r2SCAN meta-GGA predicts that FeB-type YNi (space group Pnma) has a volume of 20 Å³/atom. Experiment gives YNi (Pnma) a volume of 20.34 Å³/atom (diffraction). r2SCAN+rVV10 predicts that AcH3 (space group Fm-3m) has a volume of 12 Å³/atom.